GGA-PBEsol predicts that a (11$\bar{2}$0)-oriented surface of Ti$_2$CN (R$\bar{3}$m) (7.5 Å film) has an E$_{vac}$ − E$_F$ of 3.7 eV.

GGA-PBE predicts that the (100) surface of TiNbO4 (Cmmm) (9.9 Å film) has an E$_{vac}$ − E$_F$ of 4.8 eV.

GGA-PBE gives a (100)-oriented surface of Fe$_2$Co$_5$ (C2/m) (4.1 Å film) an E$_{vac}$ − E$_F$ of 4.5 eV.

GGA-PBE predicts that a (10$\bar{1}$0)-oriented surface of ordered W$_{0.5}$Mo$_{0.5}$N (P$\bar{3}$m1) (7.3 Å film) has an E$_{vac}$ − E$_F$ of 4.6 eV.

GGA-PBEsol predicts that a (10$\bar{1}$0)-oriented surface of VMoN$_2$ (P$\bar{3}$m1) (4.8 Å film) has an E$_{vac}$ − E$_F$ of 4.7 eV.

r²SCAN+rVV10 gives the (001) surface of B20 PtAl (P213) (9.8 Å film) an E$_{vac}$ − E$_F$ of 4.6 eV.

Measurements on Pd (Fm-3m) find a work function of 5.12 eV (given as chemical potential of solid metal). GGA-PBEsol predicts that a (10$\bar{1}$0)-oriented surface of hcp Pd (P6$_3$/mmc) (9.4 Å film) has an E$_{vac}$ − E$_F$ of 5.3 eV.

optB88-vdW predicts that a (11$\bar{2}$0)-oriented surface of Nb$_2$CN (P$\bar{6}$m2) (8.9 Å film) has an E$_{vac}$ − E$_F$ of 4.4 eV.

GGA-PBEsol predicts that the (010) surface of MgCoF4 (Cmmm) (13.2 Å film) has an E$_{vac}$ − E$_F$ of 5.3 eV.

GGA-PBE predicts that a (11$\bar{2}$0)-oriented surface of NiPt (P$\bar{6}$m2) (8.2 Å film) has an E$_{vac}$ − E$_F$ of 5.0 eV.

GGA-PBE gives a (001) film of LaSe (about 9 Å thick, with Sc for the outermost La) an E$_{vac}$ − E$_F$ of 3.4 eV.

DFT-LDA gives a (10-10) film of CdO (about 12 Å thick, with Ni for the outermost Cd) an E$_{vac}$ − E$_F$ of 5.6 eV.

GGA-PBEsol gives a (001)-oriented surface of Mn$_2$Fe$_3$ (C2/m) (8.8 Å film) an E$_{vac}$ − E$_F$ of 4.1 eV.

GGA-PBEsol predicts that a (11$\bar{2}$0)-oriented surface of TiWTaC$_3$ (P3m1) (6.2 Å film) has an E$_{vac}$ − E$_F$ of 4.3 eV.

GGA-PBEsol predicts that a (100)-oriented surface of PtIrGeSi (Pmn2$_1$) (3.6 Å film) has an E$_{vac}$ − E$_F$ of 4.8 eV.

GGA-PBEsol gives a (001)-oriented surface of ordered Zr$_{0.2}$Ti$_{0.8}$N (I4/m) (4.3 Å film) an E$_{vac}$ − E$_F$ of 2.6 eV.

GGA-PBEsol predicts that a (11$\bar{2}$0)-oriented surface of TaNbC (P3m1) (7.8 Å film) has an E$_{vac}$ − E$_F$ of 3.6 eV.

HSE06 hybrid DFT gives a (0001)-oriented surface of MoSn$_2$ (P6$_2$22) (4.9 Å film) an E$_{vac}$ − E$_F$ of 4.4 eV.

DFT-LDA gives the (100) facet of Ni₂AlBi (No. 31) (7.9 Å film) an E$_{vac}$ − E$_F$ of 4.6 eV.

GGA-PBE predicts that a (100)-oriented surface of CuS$_2$ (Pnnm) (11.8 Å film) has an E$_{vac}$ − E$_F$ of 5.2 eV.

In the lab, the (110) surface of Mo (Im-3m) shows a work function of 4.95 eV ((110) face). GGA-PBEsol predicts that a (110)-oriented surface of Mo (Im$\bar{3}$m) (4.4 Å film) has an E$_{vac}$ − E$_F$ of 4.5 eV.

WC predicts that the (001) surface of W2MoSi6 (C222) (19.9 Å film) has an E$_{vac}$ − E$_F$ of 4.3 eV.

GGA-PBEsol gives a (010)-oriented surface of TaNb$_2$WO$_8$ (Cmm2) (3.5 Å film) an E$_{vac}$ − E$_F$ of 5.2 eV.

DFT-LDA predicts that a (110) film of WO2 (about 10 Å thick) has an E$_{vac}$ − E$_F$ of 5.4 eV.

GGA-PBE predicts that the (0001) surface of TaGe2 (P6222) (9.0 Å film) has an E$_{vac}$ − E$_F$ of 4.5 eV.

r2SCAN meta-GGA predicts that Bi substituting for Mo in a sheet of MoTe2 (25% Bi) (remark: doubtful) has an E$_{vac}$ − E$_F$ of 4.7 eV.

revPBE gives a (001) film of ZrC (about 9 Å thick, with Hf for the outermost Zr) an E$_{vac}$ − E$_F$ of 3.7 eV.

GGA-PBE predicts that a (100)-oriented surface of ordered PtGe$_{0.5}$Si$_{0.5}$ (Pmn2$_1$) (5.5 Å film) has an E$_{vac}$ − E$_F$ of 4.7 eV.

GGA-PBE gives a (001) film of In (about 7 Å thick, with Ag for the outermost In) an E$_{vac}$ − E$_F$ of 4.0 eV.

GGA-PBEsol predicts that the (110) surface of RuNiAl2 (P4/mmm) (10.5 Å film) has an E$_{vac}$ − E$_F$ of 4.9 eV.

DFT-LDA predicts that the (100) surface of YVAs4 (Pmn21) (5.3 Å film) has an E$_{vac}$ − E$_F$ of 4.3 eV.

GGA-PBEsol gives a (010)-oriented surface of ordered NiGe$_{0.5}$Si$_{0.5}$ (Pmc2$_1$) (11.5 Å film) an E$_{vac}$ − E$_F$ of 4.5 eV.